DFT results

HSE06 run on CuLu3O6 (P-1) finished: formation energy = -2.9 eV per atom
optPBE-vdW run on VZnGe (P4/nmm) finished: calculated E_g = 0.0 eV
HSE06 run on Sn3TeS2Se3 (P3m1) (remark: doubtful: it includes the strain energy of another functional's geometry) finished: formation energy = -0.3 eV per atom
PET-MAD-S 1.6 (machine-learned potential) run on Ga2AlPSb2 (I-4m2) finished: bulk modulus B_0 = 57 GPa
r²SCAN run on Ru5Ge (P2/m), uniaxial strain ε = +1% along [010] finished: electronic DOS in a window of about ±0.2 eV centered on the Fermi energy = 1.032 states/eV per atom, strain energy E_s = 0.976 meV atom⁻¹, σ_uniaxial (tensile > 0) = 2.346 GPa
PET-OMat-S (machine-learned potential) run on WRuIr2 (Amm2) finished: mean atomic volume = 15 A^3/atom
r²SCAN+D3(BJ)-ATM run on AlGaCu2OSe3 (P1) finished: calculated E_g = 0.5 eV
SevenNet-l3i5 (machine-learned potential) run on AgBiOTe (P4/nmm), +0.75% shear strain between [001] and [110] finished: strain energy E_s = 0.056 meV atom⁻¹, shear stress τ = 0.107 GPa
SevenNet-l3i5 (machine-learned potential) run on Sc3Co2Ni (P4/mmm) finished: mean atomic volume = 15 A^3/atom
r²SCAN run on ordered In0.25Ga0.75P (P3m1), -2.4% (10-10) biaxial strain finished: lowest zone-center optical phonon frequency (negative if imaginary) = 49.94 cm⁻¹
rigid-ion Morse (force field) run on cassiterite (stannic oxide), (100) in-plane biaxial strain of +3%, no out-of-plane cell relaxation finished: lowest zone-center optical phonon frequency (negative if imaginary) = 161.5 cm⁻¹
PBEsol run on ordered In0.5Al0.5N (R3m), (10-10) in-plane biaxial strain of +3%, no out-of-plane cell relaxation finished: strain energy E_s = 26.18 meV atom⁻¹, average in-plane normal stress (+ tensile, − compressive) = 10.52 GPa
r²SCAN run on CdCaOSe (P63mc) finished: orientationally averaged effective hole mass (harmonic average) = 0.425 m_0
MACE-MPA-0 (machine-learned potential) run on IrCoTi2Zr2Si4 (C222) finished: formation energy = -0.8 eV per atom
GFN1-xTB (tight binding) run on Ti4N5 (I4/m) finished: lowest zone-center optical phonon frequency (negative if imaginary) = 93.70 cm⁻¹
HSE06 run on GaNiMo (I4mm) (remark: without LO-TO splitting) finished: ω_max(Γ) = 245 cm⁻¹
HSE06 run on AlGa2P3 (C2221) finished: calculated direct band gap = 2.306 eV
MS-PBEl run on Si2SnGe (Cc), -2% uniaxial strain along [001] finished: strain energy E_s = 4.267 meV atom⁻¹, σ_uniaxial (tensile > 0) = -2.667 GPa
HSE06 run on NbTi5 (P-62m) finished: calculated E_g = 0.0 eV
LDA (VWN) run on HfCo2Si2 (I4/mmm) finished: electronic DOS in a window of about ±0.2 eV centered on the Fermi energy = 0.524 states/eV per atom
HSE06 run on fluorite-type nickel disilicide, uniaxial strain ε = +2% along [110] finished: mean atomic volume = 13 A^3/atom [measured: unstrained NiSi2 (Fm-3m): volume 13.17 Å³/atom (diffraction)]
HSE12 run on Ga2InSbAs2 (Imm2) finished: mean atomic volume = 26 A^3/atom
rev-vdW-DF2 run on AlCuAu2 (P4/mmm) finished: electronic DOS in a window of about ±0.2 eV centered on the Fermi energy = 0.275 states/eV per atom, average Fermi velocity = 10.74 10⁵ m/s
HSE06 run on ordered Mg0.5Cd0.25Hg0.25Se (I-4) finished: lowest zone-center optical phonon frequency (negative if imaginary) = 42.34 cm⁻¹